Simulation summary

At the PET-OMATPES (a learned potential that was trained on r2SCAN), at its own relaxed structure and not DFT's level, rock-salt SrO (space group Fm-3m) shows a volume of 17.2 Å³ per atom. Experimentally, SrO (Fm-3m) has a volume of 17.18 Å³/atom (diffraction).
At the HSE06 hybrid DFT level, CeCu2Si2 (space group I4/mmm) shows a lattice constant a of 4.104 Å and a lattice constant c of 9.943 Å. In experiments on it, a = 4.1, c = 9.91 Å (X-ray powder diffraction).
According to HSE06 hybrid DFT, Tl-2212 (Tl2212) has a formation energy of -1.53 eV per atom.
At the HSEsol level, xenotime-type scandium orthophosphate shows a calculated band gap of 6.80 eV. Experimentally, it has an optical gap of 7.0 eV (single crystal, excitonic).
According to RPBE, tetragonal zinc difluoride has an isotropic shear modulus of 30.8 GPa, an isotropic Young's modulus of 81.6 GPa, an isotropic Poisson's ratio of 0.326, an elastic constant C11 of 91.0 GPa, an elastic constant C12 of 58.0 GPa and an elastic constant C13 of 69.2 GPa. As measured, it has a shear modulus of 39.33 GPa (rutile, 298 K, Hill average of single-crystal constants, ultrasonic pulse), a Poisson's ratio of 0.334 (rutile, 296 K, Hill average from single-crystal elastic constants, ultrasonic pulse), a C11 of 125.5 GPa, a C12 of 91.8 GPa and a C13 of 83 GPa.
At the DFT (PBEsol) level, NaBa4Sb3O12 (space group Im-3m) shows a lattice constant a of 8.278 Å. Experiment gives NaBa4Sb3O12 (Im-3m) a = 8.221 Å (cubic).
According to PBE0, GdPd3 (space group Pm-3m) has a lattice constant a of 4.123 Å. In the lab, it shows a = 4.085 Å (304 K, X-ray diffraction).
At the RPBE level, B20 RuGe (space group P2_13) shows a volume of 14.9 Å³ per atom.
At the revPBE+D3 level, tiemannite (mercuric selenide) shows a bulk modulus of 49 GPa. In experiments on it, the bulk modulus is 51.6 GPa (zinc blende, high-pressure elastic constant measurement).
At the RPBE level, SnNb2O6 (space group C2/c) shows a formation energy of -2.22 eV per atom.
According to PBE+D3, filled skutterudite LaRu4Sb12 has a formation energy of -0.38 eV per atom.
According to r2SCAN+D4, Ce3Ga3Ge2O10S3 (space group P-62c) has a spin moment of Ce of 0.94 μB.
At the SCAN level, 1T-TiSe2 (space group P-3m1) shows a volume of 22.8 Å³ per atom. In the lab, TiSe2 (P-3m1) shows a volume of 21.60 Å³/atom (diffraction).
According to revPBE, tin tetrafluoride (space group I4/mmm) (remark: it relaxed far from the starting structure) has a formation energy of -2.27 eV per atom. Experiment gives it a formation enthalpy of -1188 kJ/mol (298.15 K).
According to r2SCAN+rVV10, CeCoIn5 (space group P4/mmm) has an isotropic shear modulus of 43.4 GPa, an isotropic Young's modulus of 108 GPa, an isotropic Poisson's ratio of 0.243, an elastic constant C11 of 127 GPa, an elastic constant C12 of 29.3 GPa and an elastic constant C13 of 45.7 GPa.
According to DFT-LDA, MoPt (space group Pmma) has a formation energy of -0.38 eV per atom.